{"formula": "Pd2Si", "sg": "P-62m", "case": "(11-20) biaxial strain, ε = -1%", "xc": "PBEsol", "density of states within about 0.2 eV of the Fermi level [states/eV per atom]": 0.202, "energy relative to the unstrained cell [meV/atom]": 1.633, "mean in-plane stress, positive in tension [GPa]": -1.840}
{"formula": "L12 CrPt3", "sg": "Pm-3m", "case": "(110) biaxial strain, ε = +3%", "xc": "CHGNet 0.3.0 (machine-learned potential)", "energy relative to the unstrained cell [meV/atom]": 15.60, "mean in-plane stress, positive in tension [GPa]": 5.829}
{"formula": "Ti2Ru4Ni2B", "sg": "I4/mmm", "xc": "PBEsol", "lowest optical phonon at the zone centre (negative if imaginary) [cm⁻¹]": 92.05}
{"formula": "ordered HgMn3S3.5Se0.5", "sg": "P3m1", "xc": "MACE-MPA-0 (machine-learned potential)", "remark": "not the ground state", "volume [Å³/atom]": 24.4}
{"formula": "NpAsS", "sg": "P4/nmm", "case": "+1.5% biaxial strain in the (001) plane, other dimensions held", "xc": "LDA", "magnetic moment [μB/atom]": 1.21}
{"formula": "Li2Ge2S3", "sg": "C2/m", "case": "on the lattice of Li2Ge2Se3", "xc": "MS2", "theoretical band gap [eV]": 1.25}
{"formula": "ZnSnAs2", "sg": "Ama2", "xc": "r2SCAN", "energy relative to the I-42d order [meV/atom]": 21.48}
{"formula": "ordered Ta0.5Nb0.5HfSe3Te", "sg": "P3m1", "xc": "rVV10", "volume [Å³/atom]": 25.5}
{"formula": "monoclinic As2Te3", "case": "(100) biaxial strain, ε = -2.4%", "xc": "rev-vdW-DF2", "volume [Å³/atom]": 27.9, "expt.": "unstrained As2Te3 (C2/m): volume 28.45 Å³/atom (diffraction)"}
{"formula": "CdCN2", "sg": "P63/mmc", "xc": "PBEsol", "remark": "doubtful", "electron effective mass [m_e]": 0.51}
{"formula": "Hf4Ir3Au", "sg": "Pm", "xc": "BEEF-vdW", "formation energy [eV/atom]": -0.82}
{"formula": "Co2IrNi3Ga2", "sg": "P-4m2", "xc": "CHGNet 0.3.0 (machine-learned potential)", "remark": "doubtful: it relaxed to a cell whose proportions differ from the given one's by over 8%", "volume [Å³/atom]": 11.9}